DFT (PBE) run on delafossite ScAgO2 in R-3m finished: computed band gap = 2.13 eV; vs measured: optical gap = 3.8 eV (powder, diffuse reflectance)
HSE06@PBE run on Na2CdSnSe4 in I-42m finished: computed band gap = 2.22 eV
mBJ run on K2Si2O5 in I41/a finished: computed band gap = 7.63 eV
rev-vdW-DF2 run on ScHO2 in R-3m finished: computed band gap = 3.96 eV
DFT (PBEsol) run on BaSrIrO4 in I4mm finished: computed band gap = 0.00 eV
GLLB-SC run on 3R-MoTe2 finished: computed band gap = 1.20 eV; vs measured: MoTe2 (2H): band gap = 1.0 eV (approximate value)
mBJ run on Ge2ZrTiO6 in I4mm finished: computed band gap = 2.49 eV
WC run on LaTe in Fm-3m, on the lattice of LaSe finished: computed band gap = 0.00 eV; vs measured: unstrained LaTe (NaCl type, Fm-3m): band gap = 0 eV (a metal, no gap)
SCAN run on Mo6AlSi in Pm-3 finished: computed band gap = 0.00 eV
DFT (PBE) run on Al2CS in R3m, (0001) biaxial strain, ε = -2.4% finished: computed band gap = 0.75 eV
DFT-LDA run on MnNiP2S6 in C2, -1.2% biaxial strain in the (001) plane (remark: doubtful: the gap is so narrow that the bands may be crossed or inverted) finished: computed band gap = 0.08 eV
rSCAN run on TaVO5 in I4mm, in the unit cell of TaNbO5 finished: computed band gap = 0.27 eV
HSE06@PBE run on MgSiO3 in C2/m, uniaxial strain ε = +0.75% along [010] finished: computed band gap = 6.24 eV; vs measured: unstrained MgSiO3 (enstatite, Pbca): band gap = 8.8 eV (300 K, normal-incidence specular reflectance)
PBE0@PBE run on InGa2N3 in I-4m2, +2% uniaxial strain along [001], other dimensions held finished: computed band gap = 2.27 eV
HSE06@PBE run on HfSiC2 in P63mc finished: computed band gap = 1.90 eV
DFT (PBEsol) run on Ge3Si in P-4m2, +4.5% shear, axes [100] and [001] finished: computed band gap = 0.00 eV
LAK run on Fe2PtNi in Cmmm, -3% uniaxial strain along [001] finished: computed band gap = 0.00 eV
DFT (r2SCAN) run on TiV4Si3 in I4/mcm, -2.4% biaxial strain in the (001) plane finished: computed band gap = 0.00 eV
DFT (PBE) run on HfCo6Ge6 in P6/mmm, uniaxial strain ε = -1% along [11-20] finished: computed band gap = 0.00 eV
revPBE run on Ge2VSbTe5 in P3m1, -0.8% biaxial strain in the (0001) plane finished: computed band gap = 0.00 eV
HSEsol run on Hf2ZrTiO8 in P-42m, +2.4% biaxial strain in the (001) plane finished: computed band gap = 4.97 eV
DFT-LDA run on 3R-MoS2 in R3m, +0.75% shear strain between [0001] and [11-20] finished: computed band gap = 0.66 eV
GW (G0W0 from PBE) run on Mg2Br3I in P3m1, +3% uniaxial strain along [11-20], other dimensions held finished: computed band gap = 4.70 eV
DFT (PBEsol) run on Sn3GeSi2N8 in Pm, (001) biaxial strain, ε = +1% finished: computed band gap = 0.96 eV